{"formula": "TiMo", "sg": "R-3m", "case": "at 6 GPa", "xc": "PET-OMat-S (machine-learned potential)", "volume [Å³ per atom]": 15.7}
{"formula": "Pt2Pd3Ge2Si3", "sg": "P3m1", "case": "at 10 GPa", "xc": "DFT (r2SCAN)", "density of states N(E) averaged over approximately EF ± 0.2 eV [states/eV per atom]": 0.379}
{"formula": "Mg2Co3Ni3C2", "sg": "Pmmm", "xc": "PET-OMat-S (machine-learned potential)", "remark": "without LO-TO splitting", "maximum zone-center phonon frequency (no LO-TO splitting) [cm⁻¹]": 694}
{"formula": "niobium mononitride", "sg": "P6_3mc, hexagonal", "experiment": "NbN (Fm-3m): volume = 10.50 Å³/atom (diffraction)", "xc": "PET-MAD-S 1.6 (machine-learned potential)", "volume [Å³ per atom]": 13.1}
{"formula": "Ga2SeS", "sg": "P-6m2", "case": "P-6m2 order with 0% unlike pairs", "xc": "PBE0@PBE", "computed band gap [eV]": 2.54}
{"formula": "KCo2Zn9", "sg": "P6/mmm", "xc": "DFT (r2SCAN)", "volume [Å³ per atom]": 17.3}
{"formula": "NbTiN2", "sg": "P4/mmm, tetragonal", "case": "ε_biax = -1% in the (100) plane", "xc": "rev-vdW-DF2", "volume [Å³ per atom]": 10.1}
{"formula": "K2PtCl6-type potassium hexachlorotitanate", "xc": "hybrid DFT (HSE06)", "computed band gap [eV]": 3.48}
{"formula": "zirconium oxide", "sg": "P4_2/nmc, tetragonal", "case": "ε_biax = -2.4% in the (001) plane", "experiment": "unstrained ZrO2 (P42/nmc): volume = 11.13 Å³/atom (diffraction)", "xc": "rigid-ion Morse (force field)", "remark": "doubtful", "volume [Å³ per atom]": 10.6}
{"formula": "MnNiAl", "sg": "P63/mmc", "xc": "PET-OMat-S (machine-learned potential)", "volume [Å³ per atom]": 12.5}
{"formula": "InB2N3", "sg": "Amm2", "xc": "DFT (LDA)", "computed direct band gap [eV]": 0.248}
{"formula": "zinc-blende SiGe", "sg": "F-43m", "case": "-2.25% biaxial strain in the (001) plane, other dimensions held", "xc": "PET-OMAD-S (machine-learned potential)", "wavenumber of the lowest-lying optical phonon at the Brillouin zone centre (negative if imaginary) [cm⁻¹]": 421.3}
{"formula": "RuCo2Si6", "sg": "Immm", "xc": "DFT-PBEsol", "formation energy per atom [eV/atom]": -0.49}
{"formula": "cubic perovskite cesium tin triiodide", "case": "+2% strain applied along the [001] axis", "experiment": "unstrained CsSnI3 (Pnma): volume = 43.59 Å³/atom (300 K, diffraction)", "xc": "SevenNet-l3i5 (machine-learned potential)", "volume [Å³ per atom]": 50.3}
{"formula": "KLaTi2O6", "sg": "I-42m", "xc": "MACE-MPA-0 (machine-learned potential)", "wavenumber of the lowest-lying optical phonon at the Brillouin zone centre (negative if imaginary) [cm⁻¹]": -108.5}
{"formula": "A15 Ta3Au", "sg": "Pm-3n, cubic", "xc": "vdW-DF-cx", "density of states N(E) averaged over approximately EF ± 0.2 eV [states/eV per atom]": 1.394}